r2SCAN predicts that the (100) surface plane of Ta-W compound TaW (space group Cmmm) (6.4 Å film) has a work function Φ of 4.00 eV.
LDA gives the neutral titanium vacancy (site 1 of 2) in HfWTi₂O₈ (hafnium tungsten titanium oxide) (space group Cmm2) (24-atom cell, from the pure elements) (remark: doubtful: it includes the strain energy of another functional's geometry) a defect formation energy of 5.18 eV.
PBEsol gives the (010) surface plane of ordered MnP₀.₅As₀.₅ (space group Pmc2₁) (11.8 Å film) a mean nearest-neighbor separation of 2.272 Å, a slab thickness d between the centres of the outermost atoms of 10.63 Å and a minimum atomic pair distance r_min of 2.183 Å.
LDA predicts that zinc substituting for aluminum (site 2 of 3) in ordered Ga₀.₄Al₀.₆P₀.₈As₀.₂ (space group Cm) (1 in 9) (remark: doubtful: it includes the strain energy of another functional's geometry) has a substitution energy of 1.38 eV.
PBE gives InAlO₃ (indium aluminum oxide) (space group R32) a bulk modulus B of 186 GPa.
PBEsol predicts that a neutral niobium-on-hafnium antisite defect in HfTaNb₂N₄ (hafnium tantalum niobium nitride) (space group Pmm2) (32-atom cell, from the pure elements) (remark: doubtful: it includes the strain energy of another functional's geometry) has a defect formation energy of 0.96 eV.
r2SCAN predicts that the neutral potassium vacancy in C2 Ca1 K2 O6 (space group C2/m) (33-atom cell, from the pure elements) has a defect formation energy of 4.48 eV.
revTPSS predicts that Cs2TeSe2 (space group Cmc21) has an electron band mass of 0.50 mₑ.
LDA gives chlorine substituting for sulfur in ordered MgSe₀.₇₅S₀.₂₅ (space group Pm3̄m) (1 in 4) (remark: doubtful: it includes the strain energy of another functional's geometry) a substitution energy of 0.66 eV.
PBE gives the (010) surface plane of Co-Fe compound CoFe (space group P2₁/m) (12.0 Å film) a surface energy γ of 2.32 J/m².
HSE06 predicts that an ultrathin sheet of monoclinic InSe (2 layers) has a calculated E_g of 2.20 eV. Experiment gives InSe (rhombohedral gamma, R3m) a band gap of 1.34 eV (few layers, 12 nm, photoluminescence).
PBE predicts that kieserite-type MgH₂SeO₅ has a directionally averaged hole effective mass (harmonic mean) of 3.140 mₑ.